Computed values

We ran hybrid DFT (HSE06) on tetragonal Al2GeSe (space group #122) (-0.8% biaxial strain in the (001) plane) and found that its conduction-band effective mass is 0.33 mₑ. We ran DFT (r2SCAN) on rhombohedral Sc3AlSe3S3 (space group #146) and found that its conduction-band effective mass is 0.91 mₑ. We ran HSE06+D3(BJ) on C2H5N3O3 (space group Cc) (at 3 GPa) and found that its conduction-band effective mass is 2.07 mₑ. When monoclinic tritin tetroxide (Sn3O4) (space group #14) (-0.75% uniaxial strain along [001]) is calculated with LAK, the conduction-band effective mass is 0.52 mₑ. We ran DFT (PBEsol) on rhombohedral Mg2ZrPbO6 (space group #146) (+3% biaxial strain in the (0001) plane, other dimensions held) and found that its conduction-band effective mass is 0.48 mₑ. When orthorhombic Bi2GeO5 (space group #36) is calculated with DFT (r2SCAN), the conduction-band effective mass is 0.50 mₑ. When Ba2SrO3 (space group C2/m) (C2 order) is calculated with DFT (r2SCAN) (remark: doubtful), the conduction-band effective mass is 0.51 mₑ. When tetragonal germanium diselenide (GeSe2) (space group #92) is calculated with DFT (r2SCAN), the conduction-band effective mass is 0.57 mₑ. When monoclinic MgCd2Te3 (space group #9) (-0.5% uniaxial strain along [010]) is calculated with EV93, the conduction-band effective mass is 0.15 mₑ. We ran mTASK on HgZn6Te7 (space group R3m) and found that its conduction-band effective mass is 0.14 mₑ. We ran r2SCAN+rVV10+SOC on tetragonal MgHg2ZnTe4 (space group #115) (+0.5% uniaxial strain along [001]) and found that its conduction-band effective mass is 0.06 mₑ. When monoclinic C34H16 (space group #14) (-2.25% biaxial strain in the (001) plane) is calculated with PBEsol+D3(BJ), the conduction-band effective mass is 1.29 mₑ. When monoclinic K2CAs2 (space group #12) is calculated with optB86b-vdW, the conduction-band effective mass is 1.19 mₑ. We ran r2SCAN+rVV10 on rhombohedral carbon disulfide (CS2) (space group #167) and found that its conduction-band effective mass is 2.30 mₑ. When Y2InGaAl3As7 (space group Cm) is calculated with DFT (PBEsol), the conduction-band effective mass is 0.16 mₑ. When rhombohedral In3GaTeSe3 (space group #160) is calculated with r2SCAN+D3(BJ), the conduction-band effective mass is 0.11 mₑ. We ran DFT-LDA on hexagonal krypton (Kr) (space group #194) (+1% uniaxial strain along [1-100]) and found that its conduction-band effective mass is 0.40 mₑ. As measured, unstrained Kr (solid, Fm-3m) has an electron mass of 0.5 m_e (from Wannier series of methyl iodide impurity, impurity absorption spectra). When C5H10CdN4O4S2 (space group P212121) (at 2 GPa) is calculated with rVV10, the conduction-band effective mass is 3.66 mₑ. We ran DFT (PBEsol) on InCuS2 (space group R-3m) (remark: doubtful) and found that its conduction-band effective mass is 0.21 mₑ. Measurements on InCuS2 (I-42d) find an electron mass of 0.16 m_e. When monoclinic SrTaH7 (space group #11) (at 12 GPa) is calculated with DFT (r2SCAN) (remark: doubtful), the conduction-band effective mass is 1.82 mₑ. We ran DFT (PBEsol) on tetragonal BaTiPb2O6 (space group #99) and found that its conduction-band effective mass is 0.25 mₑ. We ran SCAN on monoclinic CoTeI (space group #11) (remark: doubtful) and found that its conduction-band effective mass is 0.75 mₑ. We ran DFT (PBEsol) on tetragonal MgAg2SiTe4 (space group #121) (-1.5% uniaxial strain along [110]) and found that its conduction-band effective mass is 0.09 mₑ. When monoclinic Cs2BaCd2S4 (space group #12) is calculated with TASK, the conduction-band effective mass is 0.45 mₑ.